Calculated properties

crystal & symmetry & system & theory & remark & result & experimental value \\
\hline
Cd5S6Zn & R3, rhombohedral & under biaxial strain of -3% in the (0001) plane, other dimensions fixed & MACE-MPA-0 (machine-learned potential) & - & strain energy per atom 18.35 meV atom⁻¹; half-trace of the in-plane stress tensor (compression negative) -4.160 GPa & - \\
cubic Laves phase SrPd2 & Fd-3m & - & RPBE & - & softest optical mode frequency at q = 0 (negative if unstable) 74.24 1/cm & - \\
Sc2BiAlO6 & R3 & - & MACE-MPA-0+D3(BJ) (machine-learned potential) & - & average volume per atom 12 Å³ per atom & - \\
Hf3N8Zr3 & Imm2, orthorhombic & - & PBE & - & Voigt–Reuss–Hill shear modulus 89.90 GPa; Hill Young's modulus EH 235.9 GPa & - \\
CdLa2NiSb4 & P-4m2, tetragonal & - & r²SCAN & doubtful & DOS within ~0.2 eV of EF 0.335 states/eV per atom & - \\
Cu2InO4Sc & C2/m, monoclinic & -3% (001) biaxial strain & PBE & doubtful & harmonic average of the effective mass of holes over crystal directions 2.882 m_0 & - \\
CoCuH4O4 & P-1, triclinic & - & LDA+U & - & maximum spin magnetic moment on a single atom 2.770 μ_B & - \\
Al7LaMn5 & C2, monoclinic & - & PBE & - & average volume per atom 15 Å³ per atom & - \\
Pb3S6W & Fm-3m, cubic & - & PET-OMAD-S (machine-learned potential) & - & average volume per atom 25 Å³ per atom & - \\
GeO6SnZn2 & R3, rhombohedral & ε_[0001] = +3%, uniaxial & PBEsol & - & effective mass of electrons 0.19 m_0 & - \\
Pd2Sb2Y & P4/nmm, tetragonal & - & PBEsol & - & DOS within ~0.2 eV of EF 0.495 states/eV per atom & - \\
pyrochlore gadolinium stannate & - & - & PBE+U & - & average volume per atom 14 Å³ per atom & - \\
Co8Cu2TaTi & R3m, rhombohedral & ε_[0001] = -3%, uniaxial & r²SCAN & doubtful & calculated E_gap 0.0 eV & - \\
AgSe & F-43m, cubic & - & PET-OMat-S (machine-learned potential) & - & formation energy 0.1 eV per atom & - \\
Ir3Nb & Pm-3m, cubic & - & MACE-MPA-0 (machine-learned potential) & - & formation energy -0.6 eV per atom & - \\
O9Pb3Sn2Zr & Pmm2, orthorhombic & - & HSE06@PBE & - & calculated minimum vertical band gap 3.358 eV & - \\
AlCInO & P6_3mc, hexagonal & - & PBEsol & without LO-TO splitting & highest phonon wavenumber at q = 0 (without LO–TO splitting) 789 1/cm & - \\
GeMg2O4Sn & Cm, monoclinic & - & PBEsol & - & average volume per atom 13 Å³ per atom & - \\
CdCuO2 & P-4m2, tetragonal & - & PBE & without LO-TO splitting & highest phonon wavenumber at q = 0 (without LO–TO splitting) 541 1/cm & - \\
sodium chloride (NaCl) & - & - & CHGNet 0.3.0 (machine-learned potential) & without LO-TO splitting & highest phonon wavenumber at q = 0 (without LO–TO splitting) 108 1/cm & NaCl (Fm-3m): highest zone-centre phonon 164 cm⁻¹ (film, far-infrared transmission) \\
MoSSe & - & 2D sheet, under an in-plane biaxial strain of +2% & HSE06@PBE & doubtful & E_vac − E_CBM 3.6 eV & - \\
C4GeSi5 & R3m, rhombohedral & - & SCAN & doubtful & DOS within ~0.2 eV of EF 0.097 states/eV per atom & - \\
Au3In & P-6m2, hexagonal & - & r²SCAN & doubtful: it includes the strain energy of another functional's geometry & energy relative to the P-3m1 phase 19.44 meV atom⁻¹ & - \\
orthorhombic tridymite (SiO2) & C2221 & +3.38% shear strain between [001] and [010] & r²SCAN & - & calculated E_gap 6.1 eV & unstrained SiO2 (quartz, P3121): band gap 9.0 eV (approximate) \\
MoPbS4 & Cmmm & - & AM05 & - & DOS within ~0.2 eV of EF 0.523 states/eV per atom & - \\
Pb4MnS2Te3 & C2/m & +2% biaxial strain in the (001) plane & PBEsol & - & average volume per atom 29 Å³ per atom & - \\
InSbO2Te2 & Cmmm & - & SCAN & - & DOS within ~0.2 eV of EF 0.283 states/eV per atom & - \\
CoF6Y & P4_2/mcm, tetragonal & - & r²SCAN & - & net magnetic moment μ 0.5 μ_B/atom & - \\
W2Se3O & - & sheet & PBE & without LO-TO splitting & highest phonon wavenumber at q = 0 (without LO–TO splitting) 533 1/cm & - \\
SeTeW & - & 2D sheet & PBE0@PBE & doubtful & ionization potential 5.9 eV & - \\
fluorite-type cobalt disilicide & - & +0.75% (001) biaxial strain & PBEsol & - & average volume per atom 13 Å³ per atom & unstrained CoSi2 (Fm-3m): volume 12.87 Å³/atom (diffraction) \\
WMoN2 & P3m1 & +1.5% biaxial strain in the (11-20) plane & AM05 & - & average volume per atom 12 Å³ per atom & - \\